Simulation summary

Crystal & Symmetry & Case & experiment & Functional & Remark & Result \\
\hline
monoclinic MoTi$_2$C & C2/m, #12 & - & - & MS-B86bl & - & volume 13.3 Å³/atom \\
tetragonal PtIr$_2$Ti$_3$ & P4/mmm, #123 & biaxial ε$_∥$ = -2.4%, (001) plane & - & PBEsol & - & lowest optical phonon at the zone centre (negative if imaginary) 67.83 cm⁻¹ \\
MgZn2S3 & P3m1 & - & - & PBEsol & without LO-TO splitting & top optical phonon 399 cm-1 \\
TiTaNi2Al4 & Pmm2 & - & - & PBEsol & without LO-TO splitting & top optical phonon 375 cm-1 \\
rhombohedral HfHgCl$_6$ & R$\bar{3}$, #148 & +4.5% uniaxial deformation along [0001] & - & HSE06 & - & calculated band gap 3.31 eV \\
orthorhombic AlHf$_2$Si$_2$ & Immm, #71 & biaxial ε$_∥$ = +1.6%, (010) plane & - & HSE03 & - & density of states within about 0.2 eV of the Fermi level 0.369 states/eV per atom; energy relative to the unstrained cell 7.058 meV/atom; mean in-plane stress, positive in tension 3.999 GPa \\
Fr2LuInI6 & Fm-3m & - & - & PBEsol & without LO-TO splitting & top optical phonon 128 cm-1 \\
rhombohedral ordered Cd$_{0.4}$Zn$_{0.6}$Se$_{0.6}$Te$_{0.4}$ & R3m, #160 & biaxial ε$_∥$ = -1%, (11$\bar{2}$0) plane & - & r2SCAN & - & energy relative to the unstrained cell 1.601 meV/atom; mean in-plane stress, positive in tension -0.937 GPa \\
zinc-blende HgSe & F-43m & -3% biaxial strain in the (111) plane & unstrained HgSe (F-43m): volume 28.07 Å³/atom (diffraction) & SCAN & - & volume 28.2 Å³/atom \\
hexagonal CuScSi & P6$_3$/mmc, #194 & biaxial ε$_∥$ = +0.8%, (0001) plane & - & r2SCAN & - & lowest optical phonon at the zone centre (negative if imaginary) -158.1 cm⁻¹ \\
delafossite CuAlO2 & R-3m & -3% biaxial strain in the (11-20) plane, other dimensions held & - & r2SCAN & - & energy relative to the unstrained cell 34.74 meV/atom; mean in-plane stress, positive in tension -19.61 GPa \\
Ca6Al2C & C2/m & - & - & r2SCAN & - & energy of formation -0.04 eV/atom \\
hexagonal Cu$_2$Ni$_3$Y & P6/mmm, #191 & biaxial ε$_∥$ = +1.5%, (0001) plane & - & HSE06 & - & density of states within about 0.2 eV of the Fermi level 0.406 states/eV per atom; energy relative to the unstrained cell 4.678 meV/atom; mean in-plane stress, positive in tension 3.479 GPa \\
trigonal In$_2$Zr$_4$CO & P$\bar{3}$m1, #164 & - & - & PET-OMat-S (machine-learned potential) & - & bulk modulus 108 GPa \\
Zr4PdHg & P4/mmm & - & - & SevenNet-l3i5 (machine-learned potential) & without LO-TO splitting & top optical phonon 183 cm-1 \\
hexagonal GaPdZr & P$\bar{6}$m2, #187 & - & - & PET-OMat-S (machine-learned potential) & - & volume 17.5 Å³/atom \\
orthorhombic ordered Mo$_{0.5}$W$_{0.5}$O$_3$ & Cmm2, #35 & - & - & HSE06 & - & mean distance from Mo to its 6 nearest neighbours 1.927 Å \\
trigonal CoSrO$_2$ & P3$_1$21, #152 & - & - & r²SCAN+rVV10 & - & energy of formation -2.04 eV/atom \\
Rb2SeCl4IBr & I4mm & +2.4% biaxial strain in the (110) plane & - & r2SCAN & - & volume 32.8 Å³/atom \\
CsCl-type H$_4$NF & - & +3% shear deformation between [110] and [001] & unstrained H4NF (solid, P63mc): refractive index 1.315 (at 589 nm) & HSE06+BSE & - & binding energy of the lowest direct exciton 1.095 eV; energy of the lowest bright exciton 7.472 eV; refractive index at 589 nm with excitons 1.613 \\
tetragonal ordered Mg$_{0.25}$Cd$_{0.25}$Zn$_{0.5}$S & P$\bar{4}$2m, #111 & - & - & r2SCAN & without LO-TO splitting & top optical phonon 357 cm-1 \\
MnNi2CuN & P4/mmm & - & - & PBEsol+SOC & not the ground state & density of states within about 0.2 eV of the Fermi level 0.736 states/eV per atom; largest spin moment on one atom 3.140 μB; largest orbital moment on one atom, in size 0.025 μB \\
hexagonal PdTiGe & P$\bar{6}$2m, #189 & biaxial ε$_∥$ = +1.2%, (0001) plane & - & SevenNet-0 (machine-learned potential) & - & energy relative to the unstrained cell 1.234 meV/atom; mean in-plane stress, positive in tension 1.015 GPa \\
CaCo2Ge2 & I4/mmm & on the lattice of BaCo2Ge2 & - & PBEsol+U & - & density of states within about 0.2 eV of the Fermi level 0.420 states/eV per atom \\